We ran hybrid DFT (HSE06) on zinc-blende SiGe (+3.6% (111) biaxial strain) and found that its computed energy band gap is 0.68 eV. In experiments on Si0.5Ge0.5 (alloy, amorphous), the optical gap is 1.45 eV (film, hydrogenated a-Si,Ge:H, about 50 at.% Ge, glow discharge, Tauc plot).

We ran DFT (PBEsol) on Ir5Au intermetallic (P4/mmm) and found that its bulk elastic modulus is 327 GPa.

When the indium gallium vanadium oxide InGaV2O8 (C2/m) is calculated with DFT (r2SCAN), the calculated density is 4.602 g cm⁻³, the average nearest-neighbor distance is 1.761 Å, the lattice constant a is 8.346 Å, the unit-cell edge length b is 5.646 Å, the lattice parameter c is 6.347 Å and the β (conventional cell) is 90.03 degrees.

We ran hybrid DFT (HSE06) on Rh7Sn intermetallic (Fm-3m) (remark: without LO-TO splitting) and found that its ω_max(Γ) is 259 1/cm.

When the molybdenum phosphide Mo2P3 (P-6m2) is calculated with rev-vdW-DF2, the DOS near E_F (about ±0.2 eV) is 0.236 states/eV per atom.

We ran DD-r2SCANH on chalcopyrite magnesium silicon arsenide and found that its computed energy band gap is 1.95 eV. Measurements on it find a band gap of 1.83 eV.

We ran GW (G0W0 from r2SCAN) on Al7P3As2Sb2 (R3m) and found that its computed E_g (direct) is 1.595 eV.

When the sodium rubidium bismuth selenide NaRbBi2Se4 (C2) is calculated with SevenNet-0 (machine-learned potential), the cell volume per atom is 33.5 Å³ per atom.

We ran DFT (PBEsol) on Au2Cs6IBr3 (C2) and found that its cell volume per atom is 47.6 Å³ per atom.

When the strontium nickel hydride SrNiH6 (R-3m) is calculated with DFT (r2SCAN), the ΔH_f is -0.33 eV per atom.

We ran AM05 on the gallium aluminum antimonide GaAl2Sb3 (Imm2) (remark: doubtful: it includes the strain energy of another functional's geometry) and found that its ΔH_f is -0.11 eV per atom.

We ran hybrid DFT (HSE06) on CdZn2S3 (Cc) (at 8 GPa) and found that its computed E_g (direct) is 3.123 eV.